Simulation summary

With SevenNet-0+D3(BJ) (machine-learned potential), we obtain for BiGaO3 [R-3] (remark: doubtful: it relaxed to a cell whose proportions differ from the given one's by over 8%) a K0 of 94 GPa.

Calculations on Au2In3 [C2/m] with DFT (PBEsol) yield a density of states within about 0.2 eV of the Fermi energy of 0.392 states/eV per atom.

Calculations on YIn3N4 [Cmmm] with MACE-MPA-0 (machine-learned potential) yield an average volume per atom of 13.5 Å3/atom.

With MACE-MPA-0 (machine-learned potential), we obtain for NiAs-type ScTe a frequency of the lowest Γ-point optical mode (negative values denote imaginary frequencies) of 110.7 cm-1.

With DFT (LDA), we obtain for B2 TlCl an average volume per atom of 24.9 Å3/atom. When it is measured, the volume is 29.68 Å³/atom (diffraction).

With PET-OMat-S (machine-learned potential), we obtain for GeC [Cm] a ΔHf of 0.63 eV per atom.

Calculations on Co3Ru3Ni2 [Pmm2] with DFT (PBEsol) yield a magnetization M of 0.11 Bohr magnetons per atom.

Calculations on Zr2MoSnTe8 [P2/m] with MACE-MPA-0 (machine-learned potential) (remark: doubtful: it relaxed to a cell whose proportions differ from the given one's by over 8%) yield a K0 of 11 GPa.

With DFT (PBEsol), we obtain for Pb5C3Ge2 [P3m1] (at 3 GPa) an average volume per atom of 21.6 Å3/atom.

Calculations on Na4TeO5 [P-1] (-1.2% biaxial strain in the (100) plane) with PBE0@PBE yield a calculated band-gap energy of 4.42 eV.

With DFT (PBE), we obtain for MgZn2Se3 [P3m1] an electron band mass of 0.13 m_e.

Calculations on Co6SiBi4 [P63/mmc] with DFT (PBE) yield a ΔHf of 0.26 eV per atom.